Calculated properties

B2 AlRu (110) (Pm-3m), 6.4 Å film by GGA-PBEsol => calculated band gap 0.0 eV [expt.: bulk AlRu (Pm-3m): band gap 0 eV (metallic, no gap)]